Simulation summary

- Sr2FeO3H (space group Immm): HSE06 average volume per atom 13 Å³/atom
- Pd4AuCuSn2 (space group Pmmm, orthorhombic), -3% biaxial strain in the (001) plane: LDA average volume per atom 15 Å³/atom
- KNbS2 (space group P-6m2, hexagonal): r2SCANh+SOC average volume per atom 20 Å³/atom; vs experimental value: KNbS2 (P63/mmc): volume 19.65 Å³/atom (diffraction)
- HfTa2Pt2S10 (space group C2/m), +4.5% biaxial strain in the (001) plane: r2SCAN+D3(BJ) average volume per atom 21 Å³/atom
- Zr2TiPtSe8 (space group P2/m, monoclinic), at 1 GPa: r2SCAN+D3(BJ) average volume per atom 23 Å³/atom
- Ti3Ta2NbGe4 (space group Amm2), +1% biaxial strain in the (001) plane: PET-MAD-S 1.6 (machine-learned potential) average volume per atom 16 Å³/atom
- ScMnGa (space group P4/nmm, tetragonal): r2SCAN (remark: doubtful) average volume per atom 18 Å³/atom
- Cu3Co4Ag (space group Cm, monoclinic): PBEsol average volume per atom 12 Å³/atom
- Ti2Pd3NiGe3 (space group Amm2, orthorhombic): r2SCAN average volume per atom 15 Å³/atom
- MnNi5Ga6 (space group Immm, orthorhombic): PET-OMat-S (machine-learned potential) (remark: not the ground state) average volume per atom 12 Å³/atom
- HfSi5N8 (space group I-4), +1% biaxial strain in the (001) plane: SCAN+rVV10 average volume per atom 10 Å³/atom
- rhombohedral Ni3C: r2SCAN average volume per atom 10 Å³/atom